First-principles data

At the DFT (r2SCAN) level, a v<sub>S</sub>[0] center (next to 4 Bi and 2 Sb) in a sheet of Bi<sub>3</sub>SbS<sub>3</sub>Te<sub>3</sub> (20-atom cell, from the pure elements) (remark: doubtful: it includes the strain energy of another functional's geometry) shows a defect formation energy of 1.7 eV.
According to DFT (r2SCAN), a B<sub>i</sub>[0] center in Ga<sub>2</sub>BAs<sub>3</sub> [P3m1] (24-atom cell, from the pure elements) (remark: doubtful) has a defect formation energy of 2.3 eV.
According to DFT-PBE, a (001) film of NiSi (about 11 Å thick, with Pt for the outermost Ni) has a density of states within about 0.2 eV of the Fermi level of 0.406 states/eV per atom.
At the PBE+D3(BJ) level, ordered Sb<sub>2</sub>Se<sub>1.5</sub>S<sub>1.5</sub> [Cm] shows an energy of formation of -0.3 eV/atom.
At the DFT-PBE level, AgAu (10-10) [R-3m] (5.1 Å film) shows a work function of 4.7 eV.
At the DFT-PBE level, ordered PbSe<sub>0.5</sub>Te<sub>0.5</sub> (010) [Pmc2<sub>1</sub>] (7.5 Å film) (remark: doubtful: it includes the strain energy of another functional's geometry) shows a surface energy of 0.2 J/m2.
According to PET-OMAD-S (machine-learned potential), Ga<sub>4</sub>Sr (100) [I4/mmm] (8.8 Å film) has a surface energy of 0.7 J/m2.
At the DFT-PBE level, the (11-20) surface of TaNbC2 [P-6m2] (9.0 Å film) shows a work function of 3.9 eV.
According to DFT (r2SCAN), the (10-10) surface of w-BN [P63mc] (6.6 Å film) has a mean distance to the nearest neighbour of 1.417 Å, a distance between the film's outermost nuclei of 6.879 Å and a shortest distance between two atoms of 1.417 Å.
At the hybrid DFT (HSE06) level, NaGaTe2 [I-42d] shows a calculated band gap of 2.3 eV.
According to DFT-PBEsol, ordered VSn<sub>0.25</sub>Ge<sub>0.75</sub>H [P-6m2] has a density of 6.978 g/cm³, a mean distance to the nearest neighbour of 2.070 Å, a lattice constant a of 6.445 Å, a lattice constant c of 3.601 Å, a mean distance from Sn to its 12 nearest neighbours of 2.618 Å and a mean distance from Ge to its 12 nearest neighbours of 2.580 Å.
According to PBE+D3(BJ), CuAlI4 [C2/m] has an energy of formation of -0.7 eV/atom.
At the DFT-PBEsol level, Ru2GeSi [P4/mmm] shows a lattice constant a of 2.952 Å, a lattice constant c of 5.934 Å, a density of 9.727 g/cm³, a mean distance to the nearest neighbour of 2.546 Å and a shortest distance between two atoms of 2.531 Å.
At the PBE+D3(BJ) level, a 2D form of epsilon-GaSe (4 layers) shows a mean distance to the nearest neighbour of 2.461 Å, a height between the outermost atoms of 28.61 Å and a mean spacing of the layers of 7.932 Å.
At the DFT (LDA) level, a sheet of TiOBr [Pmmn] (2 layers) shows a density of states within about 0.2 eV of the Fermi level of 0.517 states/eV per atom.
At the r2SCAN+D3(BJ) level, Si substituting for In (site 3 of 3) in In3GaSe4 [P3m1] (16.7% Si) shows a calculated gap between filled and empty levels of 0.000 eV.
Experimentally, MoAlB (Cmcm) has a volume of 11.61 Å³/atom (diffraction). According to DFT-PBEsol, MoAlB MAB phase [Cmcm] has a volume of 11 Å³/atom.
At the PBE+D3(BJ) level, a 2D form of monoclinic InSe (2 layers) shows a mean distance to the nearest neighbour of 2.676 Å, a height between the outermost atoms of 7.950 Å and a mean spacing of the layers of 4.644 Å.
According to PET-OMat-S+D3(BJ) (machine-learned potential), GeSSe [P3m1] (remark: without LO-TO splitting) has a top optical phonon of 348 cm-1.
According to DFT (r2SCAN), ordered TiS<sub>0.5</sub>SeTe<sub>0.5</sub> [P-3m1] has a density of states within about 0.4 eV of the Fermi level of 0.478 states/eV per atom.
At the PBE+D3(BJ) level, Se substituting for As in Ga3AsSb2 [P3m1] (1 in 4) shows a density of states within about 0.4 eV of the Fermi level of 0.119 states/eV per atom.
According to PBE+D3, a 2D form of ordered Al<sub>0.375</sub>Ga<sub>0.625</sub>Te<sub>0.5</sub>Se<sub>0.25</sub>S<sub>0.25</sub> (remark: doubtful: it includes the strain energy of another functional's geometry) has an energy of mixing from Ga4Te2SeS and Al4Te2SeS as such sheets of -9.254 meV/atom.
At the PBE0@PBE level, ZrGe<sub>2</sub>SiO<sub>8</sub> [C2/m] shows a calculated widest gap near the Fermi level of 5.183 eV and a calculated gap between filled and empty levels of 5.183 eV.
According to DFT-PBEsol, Ru4Co3 [R-3m] has a volume of 12 Å³/atom.